Formula & Symmetry & Case & measured & Theory & Result \\
\hline
hexagonal MgVAs2 & #194 & - & - & PET-OMat-S (machine-learned potential) & stiffness matrix element C44 54.41 GPa; Poisson's ratio from the Hill-averaged bulk and shear moduli 0.278; v_L (polycrystal) 4.938 km/s; v_t (polycrystal) 2.739 km/s; Debye temperature Θ_D from the average sound velocity 346.5 K \\
trigonal In3GaTe2S2 & #156 & - & - & MACE-MPA-0+D3(BJ) (machine-learned potential) & stiffness matrix element C44 6.00 GPa; highest Γ-point phonon frequency of the simulation cell 261.8 cm-1; Poisson's ratio from the Hill-averaged bulk and shear moduli 0.311 \\
rhombohedral TaMoW6 & #166 & superlattice period 1 + 1 & - & PET-OMAD-S (machine-learned potential) & stiffness matrix element C44 107.7 GPa; Poisson's ratio from the Hill-averaged bulk and shear moduli 0.326; v_L (polycrystal) 4.828 km/s; v_t (polycrystal) 2.455 km/s; Debye temperature Θ_D from the average sound velocity 326.1 K \\
SnSi2 & I41/amd & - & - & GFN1-xTB (tight binding) & stiffness matrix element C44 37.33 GPa; Poisson's ratio from the Hill-averaged bulk and shear moduli 0.320; Vickers hardness (empirical model) 4.743 GPa; v_L (polycrystal) 5.539 km/s; v_t (polycrystal) 2.849 km/s; Debye temperature Θ_D from the average sound velocity 324.8 K \\
tetragonal Mn2NiCuBi2 & #115 & - & - & SevenNet-0 (machine-learned potential) & stiffness matrix element C44 19.49 GPa; highest Γ-point phonon frequency of the simulation cell 192.4 cm-1 \\
trigonal Ni2Cu2AlIn & #156 & superlattice period 1 + 1 & - & PET-OMat-S (machine-learned potential) & stiffness matrix element C44 51.49 GPa \\
InGaB2P2Sb2 & P3m1 & 1 + 1 superlattice & - & PET-MAD-S 1.6 (machine-learned potential) & stiffness matrix element C44 33.21 GPa; Poisson's ratio from the Hill-averaged bulk and shear moduli 0.250; Vickers hardness (empirical model) 7.458 GPa; v_L (polycrystal) 5.341 km/s; v_t (polycrystal) 3.083 km/s; Debye temperature Θ_D from the average sound velocity 372.7 K \\
rhombohedral Y2ScInN4 & #166 & superlattice period 1 + 1 & - & PET-MAD-S 1.6 (machine-learned potential) & stiffness matrix element C44 89.40 GPa; Poisson's ratio from the Hill-averaged bulk and shear moduli 0.242; v_L (polycrystal) 7.078 km/s; v_t (polycrystal) 4.127 km/s; Debye temperature Θ_D from the average sound velocity 575.8 K \\
WZ AlAs & - & - & - & rev-vdW-DF2 & stiffness matrix element C44 31.74 GPa \\
rhombohedral Cd2Zn2TeSe2S & #160 & superlattice period 1 + 1 & - & SevenNet-l3i5+D3(BJ) (machine-learned potential) & stiffness matrix element C44 12.69 GPa \\
trigonal Pb2FeSe2Te & #156 & - & - & PET-OMat-S (machine-learned potential) & stiffness matrix element C44 29.76 GPa; highest Γ-point phonon frequency of the simulation cell 148.6 cm-1 \\
GaAlBiSb & P3m1 & 1 + 1 superlattice & - & PET-OMat-S (machine-learned potential) & stiffness matrix element C44 20.26 GPa; highest Γ-point phonon frequency of the simulation cell 293.3 cm-1 \\
trigonal BaSrPt2P2 & #164 & - & - & PET-OMat-S (machine-learned potential) & stiffness matrix element C44 29.02 GPa; highest Γ-point phonon frequency of the simulation cell 289.8 cm-1 \\
hexagonal BaAgBi & #194 & - & Debye temperature = 173 K (single crystal, calorimetric, low-temperature Cp/T fit with T^3 and T^5 terms) & PET-OMAD-S (machine-learned potential) & stiffness matrix element C44 20.20 GPa; Poisson's ratio from the Hill-averaged bulk and shear moduli 0.239; v_L (polycrystal) 2.899 km/s; v_t (polycrystal) 1.698 km/s; Debye temperature Θ_D from the average sound velocity 176.4 K \\
hexagonal V3Mn3Pb2 & #187 & - & - & PET-OMat-S (machine-learned potential) & stiffness matrix element C44 57.66 GPa; highest Γ-point phonon frequency of the simulation cell 275.9 cm-1 \\
BaSrTiRuO6 & P4/mmm & 2 + 2 superlattice & - & SevenNet-0 (machine-learned potential) & stiffness matrix element C44 76.74 GPa; Poisson's ratio from the Hill-averaged bulk and shear moduli 0.294; v_L (polycrystal) 6.384 km/s; v_t (polycrystal) 3.448 km/s; Debye temperature Θ_D from the average sound velocity 489.5 K \\
trigonal ZrSSe & #156 & - & - & PBE+D3(BJ) & stiffness matrix element C44 13.47 GPa \\
tetragonal In2PSb & #115 & - & - & PBEsol & stiffness matrix element C44 30.81 GPa; highest Γ-point phonon frequency of the simulation cell 276.0 cm-1; Poisson's ratio from the Hill-averaged bulk and shear moduli 0.298; Vickers hardness (empirical model) 3.682 GPa; v_L (polycrystal) 3.989 km/s; v_t (polycrystal) 2.139 km/s \\
rhombohedral NaLiTaNbO6 & #146 & superlattice period 1 + 1 & - & SevenNet-0 (machine-learned potential) & stiffness matrix element C44 42.14 GPa; highest Γ-point phonon frequency of the simulation cell 886.8 cm-1; Poisson's ratio from the Hill-averaged bulk and shear moduli 0.281; v_L (polycrystal) 5.399 km/s; v_t (polycrystal) 2.982 km/s; Debye temperature Θ_D from the average sound velocity 434.3 K \\
NbMoCSi & P3m1 & - & - & PET-OMat-S (machine-learned potential) & stiffness matrix element C44 150.6 GPa; highest Γ-point phonon frequency of the simulation cell 577.3 cm-1; Poisson's ratio from the Hill-averaged bulk and shear moduli 0.309; v_L (polycrystal) 6.938 km/s; v_t (polycrystal) 3.644 km/s; Debye temperature Θ_D from the average sound velocity 512.6 K \\
Co2AgPd & P-6m2 & 1 + 1 superlattice & - & PET-OMat-S (machine-learned potential) & stiffness matrix element C44 44.07 GPa; Poisson's ratio from the Hill-averaged bulk and shear moduli 0.328; v_L (polycrystal) 4.686 km/s; v_t (polycrystal) 2.373 km/s; Debye temperature Θ_D from the average sound velocity 328.9 K \\
tetragonal Ta2Nb2CN2 & #119 & superlattice period 1 + 1 & - & PET-OMat-S (machine-learned potential) & stiffness matrix element C44 151.6 GPa; highest Γ-point phonon frequency of the simulation cell 650.7 cm-1 \\
hexagonal KGeSb & #186 & - & - & PET-OMAD-S (machine-learned potential) & stiffness matrix element C44 15.87 GPa; highest Γ-point phonon frequency of the simulation cell 212.3 cm-1; Poisson's ratio from the Hill-averaged bulk and shear moduli 0.258; v_L (polycrystal) 3.393 km/s; v_t (polycrystal) 1.938 km/s; Debye temperature Θ_D from the average sound velocity 203.5 K \\
tetragonal Al2AsPS4Se4 & #81 & superlattice period 2 + 2 & - & PET-MAD-S 1.6+D3(BJ) (machine-learned potential) & stiffness matrix element C44 9.84 GPa \\
tetragonal BaSrZrSnO6 & #123 & superlattice period 2 + 2 & - & MACE-MPA-0+D3(BJ) (machine-learned potential) & stiffness matrix element C44 75.05 GPa; Poisson's ratio from the Hill-averaged bulk and shear moduli 0.254; v_L (polycrystal) 6.581 km/s; v_t (polycrystal) 3.780 km/s; Debye temperature Θ_D from the average sound velocity 513.2 K \\
hexagonal SrPtAl & #187 & - & - & PET-OMat-S (machine-learned potential) & stiffness matrix element C44 21.20 GPa; highest Γ-point phonon frequency of the simulation cell 303.1 cm-1; Poisson's ratio from the Hill-averaged bulk and shear moduli 0.377; v_L (polycrystal) 3.278 km/s; v_t (polycrystal) 1.457 km/s; Debye temperature Θ_D from the average sound velocity 167.2 K \\
tetragonal CoNiSi2Ge2 & #123 & superlattice period 2 + 2 & - & PET-OMat-S (machine-learned potential) & stiffness matrix element C44 41.53 GPa \\
trigonal In3GaTeSeS2 & #156 & superlattice period 1 + 1 & - & PET-OMat-S+D3(BJ) (machine-learned potential) & stiffness matrix element C44 10.06 GPa; highest Γ-point phonon frequency of the simulation cell 271.5 cm-1; Poisson's ratio from the Hill-averaged bulk and shear moduli 0.268 \\
tetragonal Zn4S2TeSe & #115 & superlattice period 1 + 1 & - & PBE & stiffness matrix element C44 36.98 GPa \\
trigonal Al3AsSb2 & #156 & - & - & PET-OMat-S (machine-learned potential) & stiffness matrix element C44 27.27 GPa; highest Γ-point phonon frequency of the simulation cell 347.3 cm-1 \\
TaNbCN & P321 & 1 + 1 superlattice & - & PET-MAD-S 1.6 (machine-learned potential) & stiffness matrix element C44 169.3 GPa; highest Γ-point phonon frequency of the simulation cell 768.0 cm-1 \\
Cd4S2TeSe & P-4m2 & 1 + 1 superlattice & - & Stillinger-Weber (force field) & stiffness matrix element C44 36.11 GPa \\